AlGa3Zn2O8 in #166, +0.75% (0001) biaxial strain
functional: PET-OMat-S+D3(BJ) (machine-learned potential)
strain-induced change in total energy: 1.354 meV atom⁻¹
mean biaxial stress (tension positive): 2.750 GPa

TaSi3CGe3 in #8
functional: GFN1-xTB (tight binding)
lowest optical phonon frequency at Γ (imaginary shown as negative): 52.99 cm⁻¹

Zr2CSi in #26, keeping the Ti2CSi lattice
functional: RPBE
calculated energy gap: 0.0 eV

SnInAg2 in #187
functional: PET-MAD-S 1.6 (machine-learned potential)
heat of formation: 0.1 eV per atom

Ba2TiSnO6 in Amm2, +2.4% uniaxial strain along [100]
functional: optB88-vdW
harmonic mean of the directional hole effective masses: 1.158 m0
strain-induced change in total energy: 4.635 meV atom⁻¹
longitudinal stress in uniaxial tension (+) or compression (−): 4.306 GPa

CoPt3Al6 in P3m1
functional: DFT (PBEsol)
average volume per atom: 15 Å3/atom

Ga5InAs6 in #146
functional: GFN1-xTB (tight binding)
average volume per atom: 24 Å3/atom

trirutile-type lithium hexafluorotitanate
functional: DFT (r2SCAN)
bulk elastic modulus: 57 GPa

Al2GaN3 in #156, +1.5% (10-10) biaxial strain
functional: DFT (PBE)
remark: doubtful
harmonic mean of the directional hole effective masses: 0.545 m0

SnGeSi2O8 in Pmmm, +2.4% uniaxial strain along [010], other dimensions held
functional: DFT (PBEsol)
electron effective mass: 0.28 m0

W2GaCuO8 in #15
functional: DFT (PBEsol)
remark: doubtful
electron effective mass: 1.88 m0

spinel cadmium gallate in #227, +1% (001) biaxial strain
functional: HSE06@PBE
calculated minimum vertical band gap: 3.266 eV
measured: unstrained CdGa2O4 (Fd-3m): band gap 3.5 eV (powder, diffuse reflectance)

AlKRb2F6 in #225
functional: DFT (PBEsol)
D_calc: 3.564 g/cm³
mean NN distance: 2.148 Å
a-axis lattice constant: 8.681 Å
average distance from the K site to its 6 nearest neighbors: 2.513 Å
measured: density 3.554 g/cm³ (elpasolite, single crystal, 293 K, X-ray density, single-crystal X-ray diffraction), a = 8.689 Å (elpasolite (ordered double perovskite), single crystal, 293 K, single-crystal X-ray diffraction)

GaInAsSb in #25, at a pressure of 3 GPa
functional: DFT (PBE)
average volume per atom: 28 Å3/atom

AlCu2Ni in #166
functional: vdW-DF-cx
D(E) averaged from about 0.2 eV below to about 0.2 eV above E_F: 0.604 states/eV per atom
mean carrier speed at the Fermi energy: 4.390 10⁵ m/s

Li2BiAsF12 in P-1
functional: DFT (r2SCAN)
average volume per atom: 12 Å3/atom